| Crystal | Symmetry | System | Method | Average volume per atom [Å^3/atom] | lab value |
|---|---|---|---|---|---|
| Al₂GaPAs₂ | P3m1 | (0001) plane strained biaxially by +1.2% | GFN1-xTB (tight binding) | 23 | - |
| SrZrTeO6 | P312 | - | OFR2 | 15 | - |
| SnPd₈Ge | C2/m | - | HSE | 17 | - |
| Ga₂In₂P₃As | P3m1 | - | r²SCAN | 24 | - |
| Fr2LuAgBr6 | Fm-3m | - | PET-MAD-S 1.6 (machine-learned potential) | 35 | - |
| GaIn₂BSb₃P | Pmm2 | - | GGA-PBEsol | 26 | - |
| rhombohedral graphite (C) | R3̄m | under uniaxial strain of -2% in the [112̄0] direction | r2SCAN+rVV10 | 9 | unstrained C (R-3m): volume 8.74 Å³/atom (diffraction) |
| GaBa₃O | Pm3̄m | - | GGA-PBEsol | 31 | - |
| Ni₃Fe | I4/mmm | - | GGA-PBEsol | 11 | Ni3Fe (Pm-3m): volume 11.14 Å³/atom (diffraction) |
| SnTiZn₂O₆ | R3 | - | SevenNet-0+D3(BJ) (machine-learned potential) | 11 | - |
| NbGe₂ | I4/mmm | - | GGA-PBEsol | 16 | - |
| CoCrNb | Imma | at a pressure of 3 GPa | GGA-PBEsol | 13 | - |
| C15 Ru₂La | - | - | SevenNet-0 (machine-learned potential) | 19 | volume 19.49 Å³/atom (diffraction) |
| Zn₄Te₃Se | P4̄3m | - | GGA-PBEsol | 26 | - |
| Zn₂HgCdS₄ | Cm | - | HSE | 23 | - |
| In₄SnS₇ | P3̄m1 | - | r2SCAN+rVV10 | 23 | - |
| GaZn₂Sc | P4/mmm | - | OFR2 | 16 | - |
| Zn₄CdSe₄Te | R3m | at a pressure of 1.5 GPa | r²SCAN | 24 | - |
| SrZrF6 | Fm-3m | - | GGA-PBEsol | 21 | - |
| SrRbSbCl₆ | P312 | - | MS-B86bl | 40 | - |
| Mg₂Sr₂BaO₅ | C2/m | - | GGA-PBEsol | 15 | - |
| CdPb₃Te₂S₂ | Pmmm | - | r2SCAN+rVV10+SOC | 29 | - |
| Zr₃Ge₃Ta₂C₂ | Fmmm | - | r2SCAN+SOC | 17 | - |
| Mo₃CrZrHf | R3m | - | HISS | 17 | - |